Relaxed structures from a DFT study of Cr on Mo's site in MoSe2 (P63/mmc)

They can include metastable forms and reference structures, such as a clean host or a free molecule. Learned potentials proposed many of the starting structures, and made any amorphous part.

A periodic cell (CrMo17Se36), relaxed in r2SCAN+rVV10 with forces of up to 0.14 eV/Å left:
54
Lattice="9.916 0 0 4.958 8.5875 0 0 0 13.0926" pbc="T T T"
Se 4.962 0.953 1.6
Se 3.3 3.814 1.594
Se 6.617 3.815 1.596
Se 4.959 6.683 1.595
Se 8.268 6.682 1.597
Se 11.57 6.683 1.6
Se 1.593 0.984 1.65
Se 8.332 0.992 1.657
Se 9.914 3.756 1.653
Mo 3.302 1.908 3.255
Mo 6.607 1.911 3.259
Cr 9.921 1.907 3.272
Mo 4.953 4.764 3.254
Mo 8.253 4.766 3.259
Mo 11.569 4.766 3.258
Mo 6.603 7.624 3.257
Mo 9.914 7.63 3.259
Mo 13.224 7.625 3.259
Se 1.604 0.98 4.872
Se 4.958 0.954 4.916
Se 8.312 0.981 4.878
Se 3.305 3.815 4.913
Se 6.609 3.819 4.917
Se 9.916 3.765 4.876
Se 4.96 6.675 4.916
Se 8.266 6.682 4.918
Se 11.569 6.681 4.918
Se 3.305 1.908 8.147
Se 6.61 1.908 8.146
Se 9.915 1.907 8.145
Se 4.957 4.77 8.149
Se 8.261 4.77 8.146
Se 11.569 4.77 8.146
Se 6.609 7.631 8.147
Se 9.915 7.632 8.147
Se 13.221 7.632 8.146
Mo 1.657 0.958 9.803
Mo 4.963 0.958 9.804
Mo 8.268 0.957 9.803
Mo 3.309 3.819 9.806
Mo 6.616 3.819 9.805
Mo 9.92 3.82 9.802
Mo 4.962 6.684 9.806
Mo 8.267 6.682 9.805
Mo 11.574 6.683 9.805
Se 3.304 1.905 11.462
Se 6.611 1.905 11.462
Se 9.915 1.907 11.459
Se 4.957 4.769 11.462
Se 8.265 4.768 11.462
Se 11.566 4.768 11.462
Se 6.61 7.634 11.463
Se 9.916 7.632 11.462
Se 13.22 7.633 11.463

A periodic cell (CrMo17Se36, charge -2, atomic moments summing to 1.9 μB), relaxed in r2SCAN+rVV10:
54
Lattice="9.916 0 0 4.958 8.5875 0 0 0 13.0926" pbc="T T T"
Se 4.967 0.947 1.569
Se 3.297 3.803 1.622
Se 6.622 3.812 1.621
Se 9.921 3.836 1.62
Se 4.962 6.657 1.607
Se 8.273 6.693 1.606
Se 11.565 6.698 1.596
Se 1.597 0.983 1.682
Se 8.324 0.984 1.684
Mo 3.366 1.881 3.269
Mo 6.552 1.897 3.271
Cr 9.909 2.017 3.269
Mo 4.957 4.758 3.269
Mo 8.262 4.802 3.269
Mo 11.574 4.809 3.27
Mo 6.605 7.57 3.27
Mo 13.224 7.565 3.27
Mo 9.916 7.654 3.27
Se 1.597 0.982 4.858
Se 8.323 0.981 4.859
Se 3.296 3.804 4.916
Se 6.623 3.814 4.917
Se 9.919 3.833 4.918
Se 4.96 6.656 4.934
Se 8.273 6.692 4.935
Se 11.566 6.697 4.944
Se 4.962 0.944 4.973
Se 3.304 1.906 8.153
Se 6.612 1.903 8.154
Se 9.916 1.908 8.154
Se 4.958 4.768 8.153
Se 8.265 4.768 8.156
Se 11.569 4.768 8.157
Se 6.608 7.631 8.154
Se 9.917 7.635 8.155
Se 13.223 7.635 8.152
Mo 1.654 0.955 9.814
Mo 4.958 0.958 9.817
Mo 8.271 0.956 9.816
Mo 3.311 3.815 9.816
Mo 6.612 3.816 9.815
Mo 9.918 3.817 9.818
Mo 4.958 6.68 9.816
Mo 8.266 6.682 9.815
Mo 11.575 6.684 9.815
Se 3.302 1.905 11.479
Se 6.612 1.904 11.478
Se 9.918 1.905 11.48
Se 4.959 4.767 11.479
Se 8.261 4.769 11.475
Se 11.569 4.768 11.474
Se 6.607 7.631 11.476
Se 9.918 7.632 11.477
Se 13.222 7.633 11.477

A periodic cell (CrMo17Se36, charge -2, atomic moments summing to 3.6 μB), relaxed in r2SCAN+rVV10:
54
Lattice="9.916 0 0 4.958 8.5875 0 0 0 13.0926" pbc="T T T"
Se 4.972 0.946 1.589
Se 3.298 3.819 1.617
Se 6.595 3.831 1.606
Se 9.905 3.823 1.614
Se 8.316 6.654 1.556
Se 11.533 6.661 1.559
Se 1.631 0.952 1.673
Se 8.319 0.984 1.697
Se 4.967 6.732 1.662
Mo 3.356 1.904 3.267
Mo 6.551 1.938 3.27
Cr 9.962 2.035 3.272
Mo 4.95 4.773 3.269
Mo 8.22 4.8 3.27
Mo 11.567 4.801 3.27
Mo 6.775 7.561 3.269
Mo 9.918 7.609 3.269
Mo 13.082 7.568 3.27
Se 8.319 0.982 4.844
Se 4.966 0.943 4.95
Se 1.631 0.953 4.862
Se 3.297 3.818 4.921
Se 6.594 3.831 4.932
Se 9.902 3.821 4.924
Se 4.967 6.729 4.88
Se 8.314 6.653 4.984
Se 11.533 6.66 4.98
Se 3.304 1.906 8.154
Se 6.612 1.904 8.153
Se 9.916 1.906 8.155
Se 4.955 4.771 8.153
Se 8.261 4.768 8.157
Se 11.568 4.768 8.156
Se 6.608 7.63 8.152
Se 9.918 7.634 8.158
Se 13.221 7.634 8.153
Mo 1.656 0.951 9.815
Mo 4.96 0.959 9.818
Mo 8.266 0.955 9.816
Mo 3.307 3.817 9.816
Mo 6.61 3.816 9.815
Mo 9.918 3.818 9.817
Mo 4.959 6.682 9.816
Mo 8.261 6.681 9.815
Mo 11.575 6.679 9.817
Se 3.302 1.905 11.48
Se 6.612 1.904 11.48
Se 9.917 1.903 11.477
Se 4.955 4.769 11.479
Se 8.259 4.767 11.475
Se 11.568 4.766 11.477
Se 6.608 7.63 11.479
Se 9.916 7.631 11.476
Se 13.221 7.632 11.48

A periodic cell (CrMo17Se36, charge -1, atomic moments summing to 1 μB), relaxed in r2SCAN+rVV10:
54
Lattice="9.916 0 0 4.958 8.5875 0 0 0 13.0926" pbc="T T T"
Se 4.957 0.947 1.583
Se 3.301 3.814 1.607
Se 6.614 3.818 1.603
Se 9.916 3.782 1.645
Se 4.96 6.675 1.601
Se 8.273 6.687 1.589
Se 11.559 6.686 1.579
Se 1.611 0.972 1.653
Se 8.313 0.978 1.666
Mo 3.337 1.907 3.26
Mo 6.567 1.914 3.259
Cr 9.922 1.923 3.26
Mo 4.956 4.766 3.259
Mo 8.243 4.797 3.258
Mo 11.584 4.804 3.258
Mo 6.617 7.589 3.26
Mo 9.917 7.633 3.259
Mo 13.205 7.579 3.259
Se 4.957 0.946 4.935
Se 1.613 0.971 4.869
Se 8.313 0.976 4.854
Se 3.301 3.815 4.911
Se 6.615 3.819 4.915
Se 9.917 3.782 4.871
Se 4.96 6.673 4.918
Se 8.274 6.685 4.929
Se 11.56 6.685 4.938
Se 3.304 1.907 8.145
Se 6.611 1.907 8.145
Se 9.916 1.907 8.145
Se 4.957 4.769 8.146
Se 8.264 4.769 8.145
Se 11.567 4.769 8.145
Se 6.61 7.633 8.145
Se 9.916 7.634 8.146
Se 13.222 7.634 8.145
Mo 1.654 0.957 9.804
Mo 4.962 0.957 9.805
Mo 8.268 0.957 9.804
Mo 3.308 3.818 9.804
Mo 6.614 3.819 9.805
Mo 9.919 3.817 9.805
Mo 4.961 6.681 9.804
Mo 8.267 6.682 9.804
Mo 11.572 6.682 9.803
Se 3.304 1.906 11.464
Se 6.613 1.906 11.464
Se 9.916 1.907 11.464
Se 4.957 4.769 11.463
Se 8.264 4.768 11.463
Se 11.568 4.769 11.463
Se 6.61 7.633 11.463
Se 9.917 7.631 11.463
Se 13.222 7.633 11.464

A periodic cell (CrMo17Se36, charge -1, atomic moments summing to 2.7 μB), relaxed in r2SCAN+rVV10 with forces of up to 0.12 eV/Å left:
54
Lattice="9.916 0 0 4.958 8.5875 0 0 0 13.0926" pbc="T T T"
Se 1.648 0.93 1.629
Se 4.961 0.947 1.585
Se 3.28 3.805 1.609
Se 6.606 3.822 1.606
Se 9.893 3.814 1.644
Se 4.959 6.67 1.603
Se 8.282 6.694 1.562
Se 11.558 6.687 1.578
Se 8.328 0.989 1.691
Mo 3.326 1.887 3.259
Mo 6.552 1.92 3.26
Cr 10.029 1.95 3.261
Mo 4.946 4.761 3.259
Mo 11.559 4.808 3.259
Mo 8.209 4.852 3.26
Mo 6.644 7.546 3.259
Mo 9.915 7.63 3.259
Mo 13.201 7.569 3.258
Se 8.329 0.986 4.829
Se 1.649 0.929 4.889
Se 4.959 0.945 4.934
Se 3.28 3.806 4.91
Se 6.607 3.822 4.914
Se 9.893 3.815 4.878
Se 4.959 6.67 4.915
Se 11.561 6.688 4.939
Se 8.282 6.694 4.956
Se 3.303 1.907 8.144
Se 6.61 1.906 8.144
Se 9.914 1.907 8.144
Se 4.955 4.768 8.146
Se 8.261 4.768 8.145
Se 11.565 4.768 8.144
Se 6.608 7.632 8.146
Se 9.915 7.634 8.147
Se 13.22 7.634 8.144
Mo 1.653 0.956 9.803
Mo 4.96 0.958 9.804
Mo 8.265 0.957 9.804
Mo 3.305 3.818 9.804
Mo 6.612 3.817 9.805
Mo 9.917 3.817 9.805
Mo 4.959 6.681 9.804
Mo 8.264 6.681 9.804
Mo 11.572 6.681 9.803
Se 3.302 1.906 11.464
Se 6.611 1.905 11.465
Se 9.915 1.906 11.464
Se 4.954 4.768 11.462
Se 8.261 4.768 11.463
Se 11.566 4.768 11.464
Se 6.608 7.632 11.463
Se 9.916 7.632 11.461
Se 13.219 7.633 11.464

A periodic cell (CrMo37Se76, charge -2, atomic moments summing to 1.9 μB), relaxed in r2SCAN+rVV10 with forces of up to 0.12 eV/Å left:
114
Lattice="-11.5687 -8.5875 0 -13.2214 5.725 0 -6.6107 0 -13.0926" pbc="T T T"
Se -24.781 -4.781 -11.472
Se -21.474 -4.785 -11.473
Se -14.879 -4.783 -11.472
Se -18.174 -4.749 -11.472
Se -26.431 -1.924 -11.496
Se -23.129 -1.916 -11.476
Se -19.826 -1.897 -11.48
Se -16.527 -1.895 -11.485
Se -13.227 -1.917 -11.475
Se -9.926 -1.914 -11.49
Se -24.796 0.942 -11.475
Se -11.575 0.937 -11.495
Se -21.492 0.955 -11.475
Se -18.175 0.963 -11.476
Se -14.873 0.955 -11.479
Se -19.832 3.806 -11.484
Se -16.519 3.821 -11.489
Se -16.581 -7.603 -11.409
Se -8.206 0.978 -11.41
Mo -14.816 -6.694 -9.819
Cr -18.187 -6.565 -9.819
Mo -26.433 -3.818 -9.819
Mo -23.126 -3.822 -9.819
Mo -19.844 -3.788 -9.82
Mo -16.506 -3.779 -9.82
Mo -13.223 -3.823 -9.819
Mo -24.788 -0.974 -9.819
Mo -11.575 -0.958 -9.819
Mo -8.271 -1.025 -9.819
Mo -21.478 -0.949 -9.819
Mo -18.173 -0.938 -9.819
Mo -14.88 -0.948 -9.819
Mo -23.153 1.91 -9.819
Mo -19.833 1.908 -9.819
Mo -16.515 1.922 -9.819
Mo -13.216 1.89 -9.819
Mo -9.965 1.89 -9.819
Mo -18.178 4.707 -9.819
Se -16.582 -7.603 -8.229
Se -21.474 -4.784 -8.166
Se -14.879 -4.782 -8.166
Se -11.574 -4.783 -8.162
Se -18.175 -4.75 -8.168
Se -23.129 -1.916 -8.163
Se -19.825 -1.897 -8.159
Se -16.527 -1.895 -8.153
Se -13.227 -1.916 -8.163
Se -21.491 0.955 -8.164
Se -18.175 0.964 -8.163
Se -14.873 0.955 -8.16
Se -8.207 0.978 -8.227
Se -19.832 3.806 -8.155
Se -13.213 3.807 -8.166
Se -26.431 -1.924 -8.142
Se -9.926 -1.914 -8.148
Se -11.575 0.937 -8.143
Se -16.519 3.821 -8.149
Se -18.178 -6.678 -4.938
Se -14.874 -6.679 -4.938
Se -11.568 -6.678 -4.934
Se -23.138 -3.815 -4.934
Se -19.832 -3.817 -4.936
Se -16.526 -3.817 -4.937
Se -13.22 -3.817 -4.935
Se -9.915 -3.817 -4.934
Se -21.485 -0.954 -4.933
Se -18.18 -0.954 -4.933
Se -14.873 -0.954 -4.934
Se -11.567 -0.955 -4.936
Se -8.262 -0.952 -4.938
Se -4.957 -0.951 -4.938
Se -19.832 1.908 -4.934
Se -16.527 1.91 -4.934
Se -13.22 1.91 -4.934
Se -9.913 1.909 -4.939
Se -14.873 4.772 -4.935
Mo -13.221 -7.632 -3.273
Mo -21.486 -4.77 -3.273
Mo -18.179 -4.77 -3.274
Mo -14.874 -4.772 -3.273
Mo -11.568 -4.771 -3.272
Mo -8.263 -4.772 -3.271
Mo -23.138 -1.908 -3.271
Mo -19.833 -1.909 -3.271
Mo -16.527 -1.91 -3.274
Mo -13.22 -1.909 -3.273
Mo -9.914 -1.909 -3.274
Mo -6.609 -1.908 -3.274
Mo -18.179 0.954 -3.272
Mo -14.874 0.954 -3.273
Mo -11.568 0.954 -3.276
Mo -8.262 0.954 -3.275
Mo -4.958 0.955 -3.273
Mo -16.526 3.818 -3.273
Mo -13.222 3.817 -3.271
Se -14.872 -6.679 -1.608
Se -11.569 -6.678 -1.608
Se -23.137 -3.814 -1.608
Se -19.832 -3.818 -1.611
Se -16.526 -3.817 -1.611
Se -13.22 -3.817 -1.609
Se -9.916 -3.816 -1.609
Se -6.61 -3.815 -1.611
Se -21.486 -0.955 -1.606
Se -18.179 -0.954 -1.611
Se -14.873 -0.954 -1.613
Se -11.567 -0.954 -1.612
Se -8.261 -0.953 -1.613
Se -4.957 -0.952 -1.611
Se -16.525 1.91 -1.612
Se -13.219 1.908 -1.611
Se -9.915 1.909 -1.614
Se -6.61 1.91 -1.612
Se -14.874 4.774 -1.608

A periodic cell (CrMo37Se76), relaxed in r2SCAN+rVV10:
114
Lattice="-11.5687 -8.5875 0 -13.2214 5.725 0 -6.6107 0 -13.0926" pbc="T T T"
Se -24.794 -4.77 -11.478
Se -21.486 -4.772 -11.484
Se -14.874 -4.77 -11.484
Se -26.454 -1.906 -11.482
Se -23.141 -1.909 -11.479
Se -19.828 -1.92 -11.481
Se -16.53 -1.919 -11.481
Se -13.22 -1.906 -11.479
Se -9.91 -1.901 -11.482
Se -21.484 0.95 -11.479
Se -24.789 0.957 -11.48
Se -18.18 0.95 -11.478
Se -14.875 0.954 -11.477
Se -11.559 0.956 -11.482
Se -19.834 3.815 -11.484
Se -16.535 3.824 -11.481
Se -16.586 -7.601 -11.431
Se -18.18 -4.838 -11.43
Se -8.203 0.988 -11.428
Cr -18.179 -6.682 -9.817
Mo -14.88 -6.672 -9.819
Mo -26.45 -3.813 -9.82
Mo -23.138 -3.817 -9.82
Mo -19.836 -3.825 -9.819
Mo -16.523 -3.824 -9.819
Mo -13.221 -3.815 -9.82
Mo -24.796 -0.952 -9.82
Mo -21.483 -0.961 -9.82
Mo -18.178 -0.961 -9.82
Mo -14.877 -0.957 -9.82
Mo -11.563 -0.95 -9.82
Mo -8.256 -0.955 -9.818
Mo -23.133 1.913 -9.82
Mo -19.832 1.908 -9.82
Mo -16.529 1.913 -9.82
Mo -13.217 1.909 -9.82
Mo -9.912 1.915 -9.818
Mo -18.19 4.771 -9.819
Se -16.583 -7.601 -8.206
Se -21.487 -4.771 -8.155
Se -18.179 -4.836 -8.206
Se -14.873 -4.77 -8.156
Se -11.567 -4.768 -8.161
Se -26.453 -1.906 -8.158
Se -23.142 -1.908 -8.161
Se -19.828 -1.918 -8.158
Se -16.53 -1.918 -8.158
Se -13.22 -1.906 -8.161
Se -9.911 -1.902 -8.158
Se -21.484 0.95 -8.161
Se -18.179 0.951 -8.161
Se -14.874 0.954 -8.162
Se -11.561 0.955 -8.158
Se -8.208 0.985 -8.205
Se -19.833 3.814 -8.154
Se -16.534 3.824 -8.158
Se -13.226 3.818 -8.161
Se -18.178 -6.679 -4.931
Se -14.874 -6.679 -4.934
Se -11.568 -6.679 -4.934
Se -23.137 -3.816 -4.933
Se -19.83 -3.817 -4.933
Se -16.527 -3.817 -4.933
Se -13.221 -3.816 -4.933
Se -9.915 -3.816 -4.933
Se -21.484 -0.953 -4.933
Se -18.179 -0.954 -4.933
Se -14.873 -0.954 -4.933
Se -11.568 -0.953 -4.933
Se -8.263 -0.952 -4.933
Se -4.957 -0.952 -4.933
Se -19.832 1.909 -4.932
Se -16.526 1.909 -4.933
Se -13.221 1.909 -4.932
Se -9.914 1.909 -4.933
Se -14.873 4.771 -4.933
Mo -13.221 -7.633 -3.274
Mo -21.485 -4.771 -3.273
Mo -18.179 -4.771 -3.272
Mo -14.873 -4.771 -3.273
Mo -11.568 -4.771 -3.274
Mo -8.263 -4.771 -3.272
Mo -23.137 -1.908 -3.274
Mo -19.832 -1.908 -3.273
Mo -16.526 -1.909 -3.273
Mo -13.221 -1.909 -3.273
Mo -9.915 -1.908 -3.273
Mo -6.61 -1.908 -3.273
Mo -18.179 0.954 -3.273
Mo -14.874 0.954 -3.273
Mo -11.568 0.955 -3.273
Mo -8.263 0.955 -3.272
Mo -4.957 0.955 -3.272
Mo -16.526 3.817 -3.273
Mo -13.221 3.817 -3.272
Se -14.871 -6.679 -1.612
Se -11.568 -6.678 -1.615
Se -23.137 -3.815 -1.612
Se -19.832 -3.816 -1.613
Se -16.526 -3.816 -1.613
Se -13.219 -3.817 -1.612
Se -9.916 -3.816 -1.612
Se -6.61 -3.816 -1.613
Se -21.485 -0.954 -1.612
Se -18.179 -0.953 -1.613
Se -14.873 -0.953 -1.613
Se -11.568 -0.954 -1.613
Se -8.262 -0.954 -1.613
Se -4.957 -0.953 -1.613
Se -16.526 1.909 -1.613
Se -13.221 1.909 -1.613
Se -9.915 1.91 -1.613
Se -6.609 1.909 -1.612
Se -14.873 4.773 -1.612

A periodic cell (CrMo37Se76, charge -1, atomic moments summing to 1 μB), relaxed in r2SCAN+rVV10 with forces of up to 0.11 eV/Å left:
114
Lattice="-11.5687 -8.5875 0 -13.2214 5.725 0 -6.6107 0 -13.0926" pbc="T T T"
Se -24.785 -4.773 -11.474
Se -21.472 -4.776 -11.476
Se -18.173 -4.761 -11.455
Se -14.887 -4.772 -11.476
Se -26.461 -1.915 -11.48
Se -23.143 -1.913 -11.478
Se -19.832 -1.894 -11.482
Se -16.523 -1.886 -11.486
Se -13.222 -1.909 -11.475
Se -9.926 -1.919 -11.493
Se -24.802 0.945 -11.477
Se -11.55 0.948 -11.48
Se -21.496 0.95 -11.477
Se -18.173 0.958 -11.477
Se -14.863 0.96 -11.479
Se -19.834 3.789 -11.486
Se -16.525 3.817 -11.49
Se -16.597 -7.617 -11.423
Se -8.187 0.963 -11.413
Mo -14.875 -6.678 -9.819
Cr -18.178 -6.567 -9.819
Mo -26.45 -3.821 -9.819
Mo -23.132 -3.819 -9.819
Mo -19.833 -3.789 -9.82
Mo -16.521 -3.776 -9.819
Mo -13.23 -3.822 -9.819
Mo -24.803 -0.964 -9.819
Mo -21.492 -0.955 -9.819
Mo -11.562 -0.96 -9.819
Mo -8.268 -1.032 -9.82
Mo -18.175 -0.947 -9.819
Mo -14.874 -0.945 -9.819
Mo -23.155 1.907 -9.819
Mo -19.836 1.897 -9.82
Mo -16.514 1.917 -9.819
Mo -13.21 1.903 -9.819
Mo -9.915 1.905 -9.819
Mo -18.188 4.704 -9.82
Se -16.598 -7.617 -8.216
Se -21.471 -4.776 -8.163
Se -18.173 -4.761 -8.184
Se -14.887 -4.772 -8.162
Se -11.58 -4.779 -8.161
Se -26.461 -1.915 -8.158
Se -23.143 -1.913 -8.161
Se -19.832 -1.894 -8.157
Se -16.523 -1.886 -8.152
Se -13.222 -1.909 -8.164
Se -11.55 0.948 -8.158
Se -21.495 0.95 -8.162
Se -18.173 0.958 -8.163
Se -14.863 0.96 -8.159
Se -8.187 0.963 -8.226
Se -19.833 3.789 -8.154
Se -13.216 3.814 -8.164
Se -9.925 -1.919 -8.146
Se -16.525 3.817 -8.149
Se -18.178 -6.679 -4.932
Se -14.876 -6.68 -4.934
Se -11.569 -6.68 -4.934
Se -23.137 -3.818 -4.932
Se -19.831 -3.818 -4.932
Se -16.527 -3.818 -4.932
Se -13.222 -3.817 -4.932
Se -9.915 -3.817 -4.932
Se -21.485 -0.955 -4.932
Se -18.18 -0.955 -4.931
Se -14.874 -0.955 -4.932
Se -11.568 -0.955 -4.933
Se -8.262 -0.953 -4.934
Se -4.958 -0.953 -4.934
Se -19.832 1.906 -4.932
Se -16.527 1.908 -4.932
Se -13.22 1.908 -4.932
Se -9.913 1.908 -4.934
Se -14.873 4.77 -4.932
Mo -13.22 -7.633 -3.274
Mo -21.484 -4.771 -3.272
Mo -18.178 -4.771 -3.271
Mo -14.873 -4.772 -3.272
Mo -11.567 -4.771 -3.273
Mo -8.263 -4.772 -3.272
Mo -23.137 -1.908 -3.273
Mo -19.832 -1.909 -3.271
Mo -16.526 -1.909 -3.272
Mo -13.22 -1.908 -3.272
Mo -9.914 -1.908 -3.273
Mo -6.609 -1.908 -3.274
Mo -18.179 0.954 -3.272
Mo -14.873 0.954 -3.273
Mo -11.567 0.954 -3.274
Mo -8.261 0.955 -3.272
Mo -4.956 0.955 -3.272
Mo -16.526 3.817 -3.273
Mo -13.22 3.817 -3.272
Se -14.871 -6.68 -1.611
Se -11.569 -6.679 -1.614
Se -23.138 -3.816 -1.611
Se -19.832 -3.817 -1.612
Se -16.525 -3.818 -1.612
Se -13.219 -3.818 -1.612
Se -9.916 -3.817 -1.612
Se -6.611 -3.817 -1.613
Se -21.487 -0.956 -1.61
Se -18.18 -0.955 -1.612
Se -14.873 -0.955 -1.613
Se -11.567 -0.954 -1.614
Se -8.262 -0.955 -1.614
Se -4.958 -0.955 -1.613
Se -16.526 1.908 -1.613
Se -13.22 1.907 -1.612
Se -9.915 1.908 -1.613
Se -6.609 1.908 -1.611
Se -14.874 4.772 -1.612

A periodic cell (CrMo17Se36), relaxed in HSE06:
54
Lattice="9.916 0 0 4.958 8.5875 0 0 0 13.0926" pbc="T T T"
Se 4.958 0.954 1.623
Se 3.303 3.816 1.619
Se 6.613 3.816 1.618
Se 4.958 6.679 1.617
Se 8.264 6.68 1.62
Se 11.569 6.68 1.623
Se 1.593 0.984 1.675
Se 8.327 0.989 1.678
Se 9.913 3.753 1.675
Mo 3.299 1.909 3.258
Mo 6.607 1.913 3.259
Cr 9.916 1.906 3.261
Mo 4.955 4.767 3.257
Mo 8.254 4.767 3.26
Mo 11.569 4.764 3.259
Mo 6.603 7.624 3.259
Mo 9.913 7.63 3.258
Mo 13.225 7.623 3.259
Se 1.596 0.982 4.844
Se 8.321 0.985 4.844
Se 9.914 3.756 4.845
Se 4.958 0.954 4.894
Se 3.306 3.816 4.896
Se 6.61 3.817 4.899
Se 4.959 6.676 4.899
Se 8.265 6.68 4.898
Se 11.569 6.679 4.895
Se 3.305 1.908 8.168
Se 6.611 1.908 8.168
Se 9.917 1.908 8.168
Se 4.958 4.77 8.171
Se 8.264 4.771 8.168
Se 11.569 4.771 8.168
Se 6.611 7.633 8.169
Se 9.917 7.633 8.17
Se 13.222 7.633 8.168
Mo 1.657 0.957 9.804
Mo 4.962 0.958 9.805
Mo 8.268 0.958 9.804
Mo 3.309 3.819 9.805
Mo 6.616 3.819 9.805
Mo 9.92 3.82 9.804
Mo 4.962 6.683 9.805
Mo 8.267 6.682 9.805
Mo 11.574 6.682 9.805
Se 3.305 1.907 11.441
Se 6.612 1.907 11.441
Se 9.917 1.908 11.439
Se 4.959 4.77 11.44
Se 8.265 4.769 11.44
Se 11.568 4.77 11.441
Se 6.612 7.634 11.441
Se 9.917 7.633 11.44
Se 13.222 7.634 11.441

A periodic cell (CrMo17Se36, charge -1, net moment 1 μB), relaxed in HSE06:
54
Lattice="9.916 0 0 4.958 8.5875 0 0 0 13.0926" pbc="T T T"
Se 4.955 0.95 1.613
Se 3.286 3.803 1.637
Se 6.626 3.805 1.634
Se 9.917 3.856 1.631
Se 4.958 6.644 1.618
Se 8.268 6.697 1.605
Se 11.557 6.698 1.596
Se 1.605 0.952 1.666
Se 8.329 0.961 1.687
Mo 3.318 1.885 3.259
Mo 6.585 1.893 3.259
Cr 9.937 2.013 3.258
Mo 4.954 4.748 3.259
Mo 8.263 4.82 3.259
Mo 11.557 4.822 3.259
Mo 6.603 7.554 3.259
Mo 9.912 7.639 3.259
Mo 13.212 7.551 3.258
Se 8.329 0.959 4.83
Se 4.956 0.95 4.904
Se 1.606 0.951 4.852
Se 3.286 3.803 4.881
Se 6.627 3.805 4.884
Se 9.917 3.856 4.887
Se 4.958 6.644 4.9
Se 8.268 6.696 4.912
Se 11.559 6.698 4.921
Se 3.304 1.906 8.166
Se 6.612 1.905 8.167
Se 9.916 1.907 8.167
Se 4.958 4.766 8.168
Se 8.263 4.768 8.168
Se 11.568 4.768 8.167
Se 6.61 7.632 8.168
Se 9.916 7.633 8.169
Se 13.223 7.632 8.167
Mo 1.656 0.956 9.805
Mo 4.962 0.957 9.805
Mo 8.269 0.956 9.805
Mo 3.308 3.817 9.805
Mo 6.615 3.816 9.805
Mo 9.92 3.818 9.805
Mo 4.962 6.679 9.805
Mo 8.267 6.681 9.805
Mo 11.574 6.681 9.804
Se 3.304 1.905 11.443
Se 6.612 1.904 11.444
Se 9.916 1.906 11.443
Se 4.958 4.766 11.442
Se 8.263 4.768 11.442
Se 11.569 4.769 11.442
Se 6.61 7.631 11.442
Se 9.918 7.632 11.441
Se 13.223 7.631 11.442

A periodic cell (CrMo17Se36, charge -2, net moment 2 μB), relaxed in HSE06:
54
Lattice="9.916 0 0 4.958 8.5875 0 0 0 13.0926" pbc="T T T"
Se 4.971 0.933 1.574
Se 9.918 3.871 1.627
Se 4.964 6.639 1.626
Se 8.267 6.708 1.628
Se 11.572 6.707 1.614
Se 1.585 0.992 1.713
Se 8.299 0.961 1.682
Se 3.292 3.795 1.657
Se 6.635 3.801 1.654
Mo 3.399 1.852 3.27
Mo 6.553 1.868 3.269
Cr 9.848 2.04 3.269
Mo 4.964 4.746 3.269
Mo 8.274 4.825 3.269
Mo 11.57 4.838 3.269
Mo 6.593 7.568 3.27
Mo 13.234 7.555 3.27
Mo 9.918 7.661 3.27
Se 1.586 0.992 4.828
Se 8.299 0.96 4.858
Se 3.292 3.795 4.882
Se 6.636 3.802 4.884
Se 9.918 3.87 4.912
Se 4.964 6.639 4.913
Se 8.267 6.707 4.912
Se 11.573 6.706 4.925
Se 4.971 0.933 4.966
Se 3.305 1.905 8.175
Se 6.614 1.906 8.176
Se 9.917 1.908 8.176
Se 4.959 4.767 8.176
Se 8.265 4.769 8.177
Se 11.57 4.769 8.177
Se 6.611 7.633 8.175
Se 9.917 7.632 8.179
Se 13.225 7.633 8.176
Mo 1.657 0.956 9.816
Mo 4.963 0.957 9.816
Mo 8.271 0.957 9.816
Mo 3.31 3.817 9.816
Mo 6.616 3.817 9.816
Mo 9.921 3.819 9.817
Mo 4.963 6.679 9.816
Mo 8.268 6.681 9.816
Mo 11.575 6.681 9.815
Se 3.305 1.905 11.457
Se 6.615 1.906 11.457
Se 9.918 1.907 11.457
Se 4.959 4.767 11.456
Se 8.264 4.769 11.455
Se 11.572 4.769 11.456
Se 6.611 7.633 11.456
Se 9.918 7.63 11.453
Se 13.225 7.631 11.455

A periodic cell (CrMo17Se36, charge -2, net moment 4 μB), relaxed in HSE06 with forces of up to 0.12 eV/Å left:
54
Lattice="9.916 0 0 4.958 8.5875 0 0 0 13.0926" pbc="T T T"
Se 4.968 0.939 1.601
Se 3.296 3.815 1.646
Se 6.597 3.829 1.634
Se 9.904 3.835 1.627
Se 8.32 6.651 1.573
Se 11.527 6.662 1.576
Se 1.639 0.948 1.692
Se 8.31 0.985 1.715
Se 4.965 6.735 1.691
Mo 3.366 1.892 3.269
Mo 6.534 1.922 3.27
Cr 9.963 2.035 3.271
Mo 4.949 4.767 3.269
Mo 8.224 4.806 3.269
Mo 11.566 4.812 3.269
Mo 6.783 7.559 3.269
Mo 9.917 7.61 3.27
Mo 13.069 7.57 3.27
Se 1.639 0.948 4.846
Se 8.311 0.984 4.826
Se 4.966 6.733 4.849
Se 4.965 0.938 4.938
Se 3.296 3.815 4.893
Se 6.597 3.83 4.904
Se 9.903 3.833 4.911
Se 8.319 6.651 4.966
Se 11.527 6.662 4.964
Se 3.304 1.906 8.176
Se 6.611 1.906 8.176
Se 9.916 1.906 8.176
Se 4.956 4.77 8.176
Se 8.262 4.767 8.178
Se 11.568 4.768 8.177
Se 6.609 7.631 8.176
Se 9.917 7.634 8.179
Se 13.221 7.634 8.176
Mo 1.656 0.955 9.816
Mo 4.962 0.959 9.817
Mo 8.267 0.956 9.816
Mo 3.308 3.817 9.816
Mo 6.613 3.818 9.816
Mo 9.919 3.817 9.817
Mo 4.961 6.682 9.816
Mo 8.265 6.681 9.816
Mo 11.574 6.68 9.816
Se 3.303 1.905 11.457
Se 6.612 1.906 11.457
Se 9.916 1.904 11.457
Se 4.957 4.77 11.456
Se 8.261 4.767 11.454
Se 11.568 4.767 11.455
Se 6.61 7.632 11.456
Se 9.916 7.632 11.454
Se 13.222 7.633 11.456
